Simulation summary

[GGA-PBEsol] FrAlGe (P4/nmm) (remark: without LO-TO splitting): highest Γ-point phonon frequency = 303 1/cm
[HSE06] CsF2, (001) slab, about 11 Å thick, with Br for the outermost F: calculated band gap = 0.00 eV
[GGA-PBEsol] EuPdP (P63/mmc), (11-20) surface, 6.2 Å film: net magnetic moment μ = 2.15 μB per atom
[r2SCAN+SOC] La4YSn3 (I4/mcm), (100) surface, 12.4 Å film: surface energy per unit area = 0.96 J m⁻²
[r²SCAN] ordered Zn0.4Hg0.6Se0.2Te0.8 (C2): ρ = 7.031 g/cm3, nearest-neighbor distance averaged over all atoms = 2.632 Å, lattice constant a = 13.97 Å, lattice constant b = 6.314 Å, unit-cell edge length c = 9.931 Å, conventional unit cell angle β = 134.5 °
[HSE06] CsVP2S7 (C2): lattice constant a = 8.629 Å, lattice constant b = 9.733 Å, unit-cell edge length c = 7.143 Å; vs measured: a = 8.601, b = 9.518, c = 6.729 Å (single crystal, 293 K, single-crystal X-ray diffraction, on the paper's own axes)
[r²SCAN] Ca2Au3Zn6 (P31m), neutral Va_Au center, 33-atom cell, from the pure elements: defect formation energy = 1.54 eV
[GGA-PBEsol] tetragonal rutile vanadium dioxide, Si_O center, 12.5% Si (remark: doubtful: the cells may differ in a second way, such as a distortion that only some of them made, so their differences needn't come from the stated change): density of states within about 0.4 eV of the Fermi energy = 0.569 states/eV per atom, electron spin polarization in an energy window around E_F = 58.19 %, total spin magnetic moment of the cell = 7.95 μ_B, largest local spin magnetic moment μ_spin = 1.716 μ_B
[r²SCAN] ordered ScHf0.5Zr2.5N4 (I4/mmm): mean atomic volume = 11.8 Å³/atom
[SG4] Zr2IrZn (P21/m), (010)-oriented surface, 8.6 Å film: E_vac − E_F = 3.85 eV
[PET-OMat-S (machine-learned potential)] Zr5TiNbBi (Amm2) (remark: doubtful: it relaxed to a cell whose proportions differ from the given one's by over 8%): formation energy = -0.04 eV/atom
[GGA-PBEsol] La2PdZn (P21/m), (010)-oriented surface, 9.2 Å film: surface energy per unit area = 0.96 J m⁻²